{"formula": "Ti₄N₃SO", "sg": "Cm", "case": "-0.8% equibiaxial strain in (001)", "xc": "PET-OMat-S (machine-learned potential)", "volume per atom [A^3/atom]": 12}
{"formula": "Cd2STe", "sg": "R3m", "case": "R3m order with 25% unlike pairs", "xc": "SevenNet-l3i5 (machine-learned potential)", "volume per atom [A^3/atom]": 31}
{"formula": "Ce₂SeH₄", "sg": "R-3m", "xc": "r²SCAN", "enthalpy of formation [eV per atom]": -1.1}
{"formula": "NiPtHf₂Si₂", "sg": "R3m", "xc": "LAK", "volume per atom [A^3/atom]": 18}
{"formula": "Cu3VSe2Te2", "sg": "R3m", "xc": "LDA", "remark": "doubtful: it includes the strain energy of another functional's geometry", "enthalpy of formation [eV per atom]": -0.2}
{"formula": "CuOsO₃", "sg": "R-3", "xc": "GGA-PBEsol", "remark": "without LO-TO splitting", "ω_max(Γ) [cm^-1]": 631}
{"formula": "palladium diselenide", "sg": "P2₁/c", "case": "-1% equibiaxial strain in (010)", "xc": "r2SCAN+rVV10", "strain energy [meV atom⁻¹]": 1.690, "average of the two in-plane principal stresses (tension taken as positive) [GPa]": -1.204}
{"formula": "T′-phase lanthanum copper oxide", "xc": "HSE", "electronic density of states near the Fermi level (within about 0.2 eV) [states/eV per atom]": 0.085}
{"formula": "PtVS₂Te₂", "sg": "P2/m", "xc": "vdW-DF-cx", "electronic density of states near the Fermi level (within about 0.2 eV) [states/eV per atom]": 0.476, "spin polarization ratio near the Fermi energy [%]": 41.86, "maximum site-projected spin moment [μB]": 1.433}
{"formula": "CuNCO", "sg": "Pm", "xc": "r2SCAN50", "computed min. direct gap [eV]": 5.575, "median optical transition energy E_med [eV]": 9.277}
{"formula": "Fe₃Sn", "sg": "Pm-3m", "experiment": "Fe3Sn (D0_19, P63/mmc): ordered moment 2.27 μB (for Fe, 77 K)", "xc": "r²SCAN", "electronic density of states near the Fermi level (within about 0.2 eV) [states/eV per atom]": 0.411, "mean Fermi speed [10⁵ m/s]": 5.576, "spin polarization ratio near the Fermi energy [%]": -15.53, "maximum site-projected spin moment [μB]": 2.764}
{"formula": "Zn₂Os₄HfGe", "sg": "P4/mmm", "xc": "WC", "electronic density of states near the Fermi level (within about 0.2 eV) [states/eV per atom]": 0.823}
{"formula": "SnCu₂Zr", "sg": "P6₃/mmc", "case": "-2.4% equibiaxial strain in (0001)", "xc": "HSE", "computed band gap E_g [eV]": 0.0}
{"formula": "InRu₄Ti", "sg": "F-43m", "xc": "PET-OMat-S (machine-learned potential)", "arithmetic mean of the Voigt and Reuss shear moduli [GPa]": 44.03, "modulus of elasticity (Hill average) [GPa]": 123.4, "single-crystal elastic constant C11 [GPa]": 240.9, "single-crystal elastic constant C12 [GPa]": 193.1, "single-crystal elastic constant C44 [GPa]": 66.16, "isotropic Poisson ratio (VRH)": 0.402}
{"formula": "ordered As₂Te₁.₅S₁.₅", "sg": "Cm", "case": "(001)-plane biaxial strain: +2.4%, cell clamped out of plane", "xc": "HSE06+D3", "computed min. direct gap [eV]": 1.304, "harmonic mean of the directional hole effective masses [m_0]": 0.868, "strain energy [meV atom⁻¹]": 6.116, "average of the two in-plane principal stresses (tension taken as positive) [GPa]": 1.498}
{"formula": "Zn₅Cd₂S₄Se₃", "sg": "R3m", "xc": "HSE", "computed band gap E_g [eV]": 1.9}
{"formula": "α′-InAg₃", "case": "+2.4% [110] uniaxial strain, lateral dimensions fixed", "xc": "LDA (VWN)", "electronic density of states near the Fermi level (within about 0.2 eV) [states/eV per atom]": 0.304, "mean Fermi speed [10⁵ m/s]": 12.11}
{"formula": "Y2IrZn", "sg": "P4/mmm", "xc": "r²SCAN", "enthalpy of formation [eV per atom]": -0.7}
{"formula": "HfPtO4", "sg": "Cmmm", "case": "started as Cmmm", "xc": "vdW-DF-cx", "remark": "doubtful", "electron band mass [m_0]": 0.39}
{"formula": "Ni₃Pd₂CoGeSi₅", "sg": "Pmm2", "xc": "MACE-MPA-0 (machine-learned potential)", "remark": "without LO-TO splitting", "ω_max(Γ) [cm^-1]": 346}
{"formula": "AlPt₂Mn", "sg": "Cmmm", "xc": "GGA-PBEsol", "remark": "not the ground state", "distance from platinum to the furthest atom in its first coordination sphere [Å]": 2.843}
{"formula": "Pb3HgSe4", "sg": "P4/mmm", "xc": "r²SCAN", "electronic density of states near the Fermi level (within about 0.2 eV) [states/eV per atom]": 0.108}
{"formula": "Al₂Co₄FeW", "sg": "R-3m", "xc": "LAK", "electronic density of states near the Fermi level (within about 0.2 eV) [states/eV per atom]": 0.294, "spin polarization ratio near the Fermi energy [%]": 99.90, "maximum site-projected spin moment [μB]": 3.107}
{"formula": "SnCdPb₂Te₄", "sg": "R3m", "xc": "GW (G0W0@PBE)", "computed min. direct gap [eV]": 0.877}
{"formula": "Bi₃AgNi₄Ca₂", "sg": "P-4m2", "xc": "r2SCAN+rVV10", "electronic density of states near the Fermi level (within about 0.2 eV) [states/eV per atom]": 0.528}
{"formula": "NbTi₂SiGe₅", "sg": "C2", "case": "at p = 4 GPa", "xc": "r2SCAN+rVV10", "electronic density of states near the Fermi level (within about 0.2 eV) [states/eV per atom]": 0.300}
{"formula": "B₃AlP₃As", "sg": "Pmm2", "xc": "GGA-PBEsol", "polycrystalline transverse sound velocity [km s⁻¹]": 4.951, "Debye temperature from elastic constants [K]": 678.7}
{"formula": "GaCoSc₂", "sg": "P4/mmm", "xc": "MACE-MPA-0 (machine-learned potential)", "arithmetic mean of the Voigt and Reuss shear moduli [GPa]": 47.03, "modulus of elasticity (Hill average) [GPa]": 119.7, "single-crystal elastic constant C11 [GPa]": 140.2, "single-crystal elastic constant C12 [GPa]": 60.28, "single-crystal elastic constant C13 [GPa]": 67.61, "single-crystal elastic constant C33 [GPa]": 118.8}
{"formula": "Ir7Ni", "sg": "Fm-3m", "xc": "PET-OMat-S (machine-learned potential)", "longitudinal sound velocity v_l (polycrystalline) [km s⁻¹]": 5.139, "polycrystalline transverse sound velocity [km s⁻¹]": 2.920, "Debye temperature from elastic constants [K]": 399.4}
{"formula": "carbon dioxide", "sg": "P4₂/mnm", "case": "at p = 2 GPa", "experiment": "CO2 (alpha-CO2 (cubic), Pa-3): highest zone-centre phonon 2344 cm⁻¹ (film, 65 K, infrared transmission spectroscopy)", "xc": "LDA", "remark": "without LO-TO splitting", "ω_max(Γ) [cm^-1]": 2370}
{"formula": "In₂Te", "sg": "Cmcm", "experiment": "In2Te (phase not stated): density 6.47 g/cm³", "xc": "r²SCAN", "cell parameter a [Å]": 4.394, "lattice parameter b [Å]": 13.15, "cell length c [Å]": 6.390, "mass per unit volume [g/cm³]": 6.428, "mean nearest-neighbor separation [Å]": 3.073, "shortest In–neighbor distance in the first coordination shell [Å]": 3.059}
{"formula": "BaSrPd2Rh4In8", "sg": "P2/m", "xc": "HSE", "computed band gap E_g [eV]": 0.0}